HSE06 hybrid DFT predicts that tetragonal Ni₂ZrSi₂ (I4/mmm) (-1.5% biaxial strain in the (110) plane) has a volume per atom of 13.3 Å³/atom. Measurements on unstrained Ni2ZrSi2 (I4/mmm) find a volume of 13.61 Å³/atom (diffraction).